DFT results

Q: What does r2SCAN+rVV10 give for Ge3STe2 (Cm)?
A: The atomic volume is 25.1 Å^3/atom.

Q: What does PBEsol+U give for FeZn3O4 (Amm2) (all spins aligned parallel)?
A: The atomic volume is 11.1 Å^3/atom.

Task: estimate the r2SCAN result for Hf4TeSe3 (Cc) (Cc order with 38% unlike pairs).
Answer: atomic volume 20.3 Å^3/atom

Q: What does PBEsol give for cobalt disilicide (Pnnm)?
A: The atomic volume is 13.1 Å^3/atom.
Measurements on CoSi2 (Fm-3m) find a volume of 12.87 Å³/atom (diffraction).

Task: estimate the PET-MAD-S 1.6 (machine-learned potential) result for Al5Ga3N4As4 (Cm).
Answer: atomic volume 16.6 Å^3/atom

Task: estimate the optB88-vdW result for GeSi6C6Sn (R3m).
Answer: atomic volume 12.6 Å^3/atom

Q: What does r2SCAN give for InMnVBr6 (P312)?
A: The atomic volume is 28.9 Å^3/atom.

Q: What does LDA give for CaLaAlSn (Amm2)?
A: The atomic volume is 28.4 Å^3/atom.

Task: estimate the PBEsol result for Fe5Zn4Si (P4/mmm).
Answer: atomic volume 11.7 Å^3/atom

Q: What does PBEsol give for AgHgInTe3 (Cm)?
A: The atomic volume is 33.6 Å^3/atom.

Q: What does r2SCAN give for Cu2MnGeS2Te2 (C2)?
A: The atomic volume is 23.1 Å^3/atom.

Q: What does PET-OMat-S+D3(BJ) (machine-learned potential) give for CuHg2InS4 (Cm) (-2.4% (100) biaxial strain)?
A: The atomic volume is 22.6 Å^3/atom.

Task: estimate the r2SCAN+D3(BJ) result for As4TeO7 (P-1).
Answer: atomic volume 17.7 Å^3/atom

Task: estimate the r2SCAN result for CaK2Se2 (P-3m1) (-0.8% (10-10) biaxial strain).
Answer: atomic volume 31.3 Å^3/atom

Task: estimate the PET-OMat-S+D3(BJ) (machine-learned potential) result for C18H18Cl2N2O2 (P-1) (-3% (010) biaxial strain).
Answer: atomic volume 9.5 Å^3/atom
Experimentally, unstrained C18H18Cl2N2O2 (P-1) has a volume of 10.47 Å³/atom (295 K, diffraction).

Q: What does SOGGA11 give for chalcopyrite CuBSe2 (I-42d) (-1.5% (001) biaxial strain)?
A: The atomic volume is 16.6 Å^3/atom.

Q: What does rVV10 give for C5RuSe5 (C2/c) (at 4 GPa)?
A: The atomic volume is 20.4 Å^3/atom.

Task: estimate the LDA result for Fe6InSb (P4/mmm) (+3.6% (001) biaxial strain).
Answer: atomic volume 12.7 Å^3/atom

Task: estimate the r2SCAN result for ordered CdS0.4Se0.4Te0.2 (P1) (58% unlike-species pairs, Cm ordering).
Answer: atomic volume 23.0 Å^3/atom

Task: estimate the HSE06 result for silver tetracyanoborate (P-43m).
Answer: atomic volume 19.3 Å^3/atom

Q: What does r2SCAN-L give for PdCo3GeSi3 (R3)?
A: The atomic volume is 12.0 Å^3/atom.

Q: What does PBEsol give for Mo4VCo5 (P4/mmm)?
A: The atomic volume is 12.3 Å^3/atom.

Task: estimate the r2SCAN result for ScAuSn (P63/mmc).
Answer: atomic volume 20.8 Å^3/atom
In the lab, ScAuSn (F-43m) shows a volume of 22.04 Å³/atom (diffraction).

Task: estimate the CHGNet 0.3.0 (machine-learned potential) result for V3In2 (R-3m) (under 2 GPa).
Answer: atomic volume 16.5 Å^3/atom

Task: estimate the PBEsol result for Ga3AlBSb5 (R3m) (+2% (0001) biaxial strain).
Answer: atomic volume 27.3 Å^3/atom

Task: estimate the r2SCAN result for In3Al2P3Sb2 (Imm2) (+0.5% uniaxial strain along [100]).
Answer: atomic volume 27.0 Å^3/atom

Q: What does r2SCAN give for ordered CoAl0.5In0.5O4 (P-1) (ISPIN = 1)?
A: The atomic volume is 9.5 Å^3/atom.

Q: What does r2SCAN give for ordered PbS0.25Te0.75 (R-3m)?
A: The atomic volume is 32.6 Å^3/atom.

Task: estimate the HSE06+D3(BJ) result for C3H9In (P42/n) (under 3 GPa).
Answer: atomic volume 8.2 Å^3/atom
Experiment gives C3H9In (P42/n) at ambient pressure a volume of 10.27 Å³/atom (100 K, diffraction).

Q: What does PET-OMAD-S (machine-learned potential) give for AuInGa4Se8 (P-42m)?
A: The atomic volume is 24.6 Å^3/atom.

Task: estimate the r2SCAN result for Sr2ZrIrO6 (C2/m) (under 2 GPa).
Answer: atomic volume 12.9 Å^3/atom

Task: estimate the r2SCAN result for Sn2Hg2ZnSe5 (I-4m2).
Answer: atomic volume 31.2 Å^3/atom